First-principles data

Crystal, Space group, System, Theory, Result, observed
triclinic YbNaP2S6, P-1, -, vdW-DF2, enthalpy of formation -0.86 eV/atom, -
LiMnPO4, Pnma, -, B3LYP, m_spin(Mn) 4.25 Bohr magnetons, "ordered moment = 5.2 μB (olivine, for Mn, neutron diffraction)"
alpha-iron(III) oxide, -, -, r²SCAN, K0 211 GPa, bulk modulus = 206.6 GPa (adiabatic)
orthorhombic Au3Y, Pmmn, -, rev-vdW-DF2, enthalpy of formation -0.76 eV/atom, -
L21 GaTiNi2, -, -, LAK, lattice parameter along the a axis 5.925 Å, a = 5.88 Å (diffraction)
monoclinic potassium hexafluoroyttrate, P21/c, -, PBE0, enthalpy of formation -3.48 eV/atom, -
α-Ti, P63/mmc, -, PBE0, modulus of elasticity in shear (isotropic) 84.8 GPa; isotropic modulus of elasticity E 209 GPa; polycrystalline Poisson's ratio ν 0.232; stiffness matrix element C11 242 GPa; stiffness matrix element C12 76.5 GPa; stiffness matrix element C13 69.5 GPa, "shear modulus = 43.8 GPa (293 K, isotropic aggregate), Young's modulus = 116 GPa (hcp, 293 K), Poisson's ratio = 0.34 (hcp), C11 = 160 GPa (experimental value quoted from Landolt-Börnstein), C12 = 92 GPa (hcp), C13 = 69 GPa (hcp, single crystal, 298 K)"
orthorhombic Cd3Cs2Te4, Ibam, -, r²SCANh, lattice parameter along the a axis 6.813 Å; b-axis length 13.266 Å; unit cell dimension c 15.678 Å, "a = 6.667, b = 13.01, c = 15.39 Å (diffraction, on the paper's own axes)"
SrHI3O9, P21/c, on the r2SCAN structure, CAM-B3LYP, theoretical minimum direct band gap 7.59 eV, -
Heusler MnRh2Ge, Fm-3m, -, HSEsol, m_spin(Rh) 0.50 Bohr magnetons; m_spin(Mn) 4.05 Bohr magnetons, -
MoSi2-type CuHf2, I4/mmm, -, BEEF-vdW, enthalpy of formation -0.16 eV/atom, -
orthorhombic Sr2Si5N8, Pmn21, -, rVV10, lattice parameter along the a axis 5.766 Å; b-axis length 6.872 Å; unit cell dimension c 9.434 Å, -